First-principles data

rhombohedral Ru$_5$Ir (R32, no. 155), under uniaxial strain of -3% in the [11$\bar{2}$0] direction; DFT-PBEsol; DOS within ~0.2 eV of E$_F$ 0.807 states/eV per atom; elastic strain energy 21.61 meV per atom; uniaxial normal stress (compression negative) -17.64 GPa
tetragonal Mo$_2$CuAl (P4/mmm, no. 123); DFT-PBE; DOS within ~0.2 eV of E$_F$ 0.503 states/eV per atom; Fermi-surface average of v$_F$ 5.508 10⁵ m/s; polarization-averaged intraband plasma energy 5.872 eV; in-plane Drude plasma frequency 6.407 eV; unscreened plasma frequency along c 4.620 eV; bulk resistivity × MFP, directional mean 9.491 10⁻¹⁶ Ω m²
Ni2Cu (Fm-3m), at 20 GPa; PW91; DOS within ~0.2 eV of E$_F$ 1.595 states/eV per atom; Fermi-surface average of v$_F$ 1.437 10⁵ m/s; spin polarisation near the Fermi level -79.99 %; maximum local spin moment 0.442 μB
cubic TiPdZn$_2$ (Fm$\bar{3}$m, no. 225), uniaxial ε_[110] = +2.4%, ε$_⊥$ = 0; LAK; DOS within ~0.2 eV of E$_F$ 0.472 states/eV per atom; Fermi-surface average of v$_F$ 3.211 10⁵ m/s
orthorhombic InVAs$_2$Cl$_2$ (Amm2, no. 38); PBE+D3(BJ); DOS within ~0.2 eV of E$_F$ 0.516 states/eV per atom; spin polarisation near the Fermi level 18.00 %; maximum local spin moment 0.971 μB
fct iron platinum; DFT-r2SCAN; DOS within ~0.2 eV of E$_F$ 0.612 states/eV per atom; Fermi-surface average of v$_F$ 5.361 10⁵ m/s; spin polarisation near the Fermi level -54.66 %; maximum local spin moment 3.238 μB [measured: ordered moment = 2.8 μB (for Fe, by neutron diffraction, on a bulk sample)]
cubic YTiO$_3$ (Pm$\bar{3}$m, no. 221); DFT-r2SCAN; DOS within ~0.2 eV of E$_F$ 0.380 states/eV per atom
trigonal SnReS$_4$ (P3m1, no. 156), 0.5 GPa; rev-vdW-DF2; DOS within ~0.2 eV of E$_F$ 0.434 states/eV per atom; spin polarisation near the Fermi level 71.70 %; maximum local spin moment 0.769 μB
NiAs-type scandium monotelluride; DFT-PBEsol; DOS within ~0.2 eV of E$_F$ 0.764 states/eV per atom; Fermi-surface average of v$_F$ 3.458 10⁵ m/s
trigonal MnSnNAs (P3m1, no. 156), constrained to the MnSnNSb lattice; DFT-PBEsol; DOS within ~0.2 eV of E$_F$ 0.448 states/eV per atom; Fermi-surface average of v$_F$ 2.673 10⁵ m/s; spin polarisation near the Fermi level -3.09 %; maximum local spin moment 2.808 μB
trigonal NbMoN$_2$ (P$\bar{3}$m1, no. 164), biaxially strained by +1% in the (0001) plane; DFT-PBE; DOS within ~0.2 eV of E$_F$ 0.406 states/eV per atom; Fermi-surface average of v$_F$ 5.775 10⁵ m/s
rhombohedral Hf$_2$CSi (R$\bar{3}$m, no. 166), 4 GPa; optB88-vdW; DOS within ~0.2 eV of E$_F$ 0.340 states/eV per atom
auricupride (AuCu$_3$); revPBE; DOS within ~0.2 eV of E$_F$ 0.273 states/eV per atom; G$_{Hill}$ 46.81 GPa; Young's modulus (Voigt–Reuss–Hill average) 126.9 GPa; c$_{11}$ 175.4 GPa; c$_{12}$ 132.3 GPa; c$_{44}$ 78.16 GPa [measured: C11 = 190.7 GPa (single crystal), C12 = 138.3 GPa (single crystal), C44 = 68 GPa (L1_2, single crystal, 298 K); AuCu3 (fcc, Fm-3m): Young's modulus = 114.74 GPa (polycrystal)]
La2FeTiS6 (Fm-3m); PW91 (remark: doubtful); DOS within ~0.2 eV of E$_F$ 0.244 states/eV per atom
hexagonal zinc germanium dinitride (P$\bar{6}$m2, no. 187); r2SCAN+D3(BJ); DOS within ~0.2 eV of E$_F$ 0.326 states/eV per atom; Fermi-surface average of v$_F$ 3.322 10⁵ m/s
trigonal PbSi$_3$C$_2$Ge$_2$ (P3m1, no. 156), 2 GPa; DFT-r2SCAN (remark: doubtful: the k-mesh, or the interpolation on it, may be too coarse); DOS within ~0.2 eV of E$_F$ 0.155 states/eV per atom